Computed values

We ran r2SCANh on NaBeSb in P4/nmm, no. 129 (in the NaBeAs lattice) and found that its calculated electronic band gap is 1.1 eV. When La2Se2HF in P-6m2, no. 187 is calculated with PBEsol, the bulk modulus B is 83 GPa. We ran r2SCAN+rVV10 on LiMn3S4F2 in P-3m1, no. 164 (-1% axial strain in the [11-20] direction) and found that its average strain perpendicular to the loading direction is 0.382 %. When BaIrNiCu in R3m is calculated with r2SCAN, the lowest zone-center optical phonon frequency (negative if imaginary) is 47.85 1/cm. In experiments on CdS (P63mc), the thermal conductivity is 20 W/(m K) (300 K, approximate). When zinc blende CdS is calculated with PET-OMAD-S (machine-learned potential), the average lattice thermal conductivity at 300 K is 16.36 W m-1 K-1 and the mean phonon thermal conductivity κph at 300 K, excluding phonon-isotope scattering is 17.25 W m-1 K-1. We ran MACE-MPA-0 (machine-learned potential) on Ca3ZnO in Pm-3m and found that its enthalpy of formation is -1.3 eV/atom. Experiment gives PbHfO3 (Pbam) at ambient pressure a volume of 14.12 Å³/atom (diffraction). When PbHfO3 in R3m, no. 160 (at p = 5 GPa) is calculated with optB88-vdW, the volume is 14 Å3/atom. We ran rVV10 on ordered Ti2Sn0.5Ge0.5AsTe2 in I-42m, no. 121 (at p = 6 GPa) and found that its density of electronic states g(E) within roughly 0.4 eV on either side of the Fermi level is 0.568 states/eV per atom. We ran r2SCAN on MoPtAl2 in P4/mmm, no. 123 (-1% biaxial strain parallel to (001)) and found that its lattice parameter a is 4.125 angstrom, its unit-cell edge length c is 3.422 angstrom, its ρ is 9.837 g/cm3, its avg. NN distance rNN is 2.680 angstrom, its minimum first-shell distance around Pt is 2.680 angstrom and its largest Pt–ligand distance in the first coordination shell is 3.422 angstrom. We ran HSE06 on Co2LiSn in Fm-3m, no. 225 (remark: doubtful: a missing or small moment may come from starting with too little spin, or none) and found that its lowest zone-center optical phonon frequency (negative if imaginary) is 232.6 1/cm. We ran HSE06 on InAl3AsSb3 in R3m and found that its effective mass of electrons is 0.16 m_0. When MgTaPt2 in P4/mmm, no. 123 is calculated with LDA, the enthalpy of formation is -0.8 eV/atom.